Simulation summary

According to PET-MAD-S 1.6 (machine-learned potential), TiMo2Co2Si3 in Cmcm (at 4 GPa) has a volume of 12.8 Å³/atom.
At the rigid-ion Morse (force field) level, Sn<sub>2</sub>TiZrBa<sub>4</sub>O<sub>12</sub> in I4/mmm, tetragonal (biaxially strained by +2% in the (100) plane) shows an energy relative to the unstrained cell of 10.62 meV/atom and a mean in-plane stress, positive in tension of 5.950 GPa.
At the PBE level, In2GaAs3 in P63mc (+1% biaxial strain in the (0001) plane, other dimensions held) shows an energy relative to the unstrained cell of 2.001 meV/atom and a mean in-plane stress, positive in tension of 1.188 GPa.
According to RPBE, SnNaP in P6<sub>3</sub>mc, hexagonal (under biaxial strain of +3% in the (10-10) plane, other dimensions fixed) (remark: doubtful) has a mean electron mass of 0.28 m_e.
At the PBEsol level, Nb in Fm-3m, cubic shows a volume of 18.1 Å³/atom. Experiment gives Nb (Im-3m) a volume of 18.07 Å³/atom (diffraction).
According to MACE-MPA-0 (machine-learned potential), SnGe<sub>2</sub>SiO<sub>8</sub> in Pm, monoclinic (ε_[010] = -4.5%, uniaxial) has a volume of 9.8 Å³/atom.
According to PBE, MgHgPtGd in F-43m, cubic (3 GPa) has a net moment of 1.78 μB/atom.
According to PBEsol, FePb2TaO6 in C2/m has a largest spin moment on one atom of 3.960 μB. Measurements on FePb2TaO6 (alloy, R3m) find an ordered moment of 3.08 μB (for Fe, 10 K, neutron powder diffraction).
At the PBEsol level, TiHfSr<sub>2</sub>O<sub>6</sub> in Fm-3m, cubic shows a volume of 12.7 Å³/atom.
At the r2SCAN level, ordered Mg<sub>0.5</sub>Zn<sub>0.5</sub>Se in P3m1, trigonal (ε_[11-20] = +2.25%, uniaxial) (remark: without LO-TO splitting) shows a top optical phonon of 294 cm-1.
At the Stillinger-Weber (force field) level, Zn3S2Se in P3m1 shows a lowest optical phonon at the zone centre (negative if imaginary) of 78.95 cm⁻¹.
At the PBEsol level, Cs2PtC2 in P-3m1 (+4.5% uniaxial strain along [0001], other dimensions held) shows an energy relative to the unstrained cell of 43.95 meV/atom and a uniaxial stress, positive in tension of 10.22 GPa.
According to r2SCAN, ordered PbS<sub>0.75</sub>Se<sub>0.25</sub> in Pmmm, orthorhombic (under biaxial strain of -3.6% in the (001) plane, other dimensions fixed) (remark: doubtful: the gap is so narrow that the bands may be crossed or inverted) has a calculated band gap of 0.13 eV.
At the PET-OMat-S (machine-learned potential) level, Mn<sub>2</sub>Al<sub>2</sub>Ca<sub>4</sub>O<sub>11</sub> in P4/mmm, tetragonal (remark: not the ground state) shows a volume of 11.2 Å³/atom.
At the rev-vdW-DF2 level, WC in R3m, rhombohedral shows a volume of 10.5 Å³/atom. When WC (P-6m2) is measured, the volume is 10.32 Å³/atom (diffraction).
At the PBEsol level, Mg<sub>3</sub>Ge<sub>2</sub>O<sub>7</sub> in Cmc2<sub>1</sub>, orthorhombic shows an energy of formation of -2.29 eV/atom.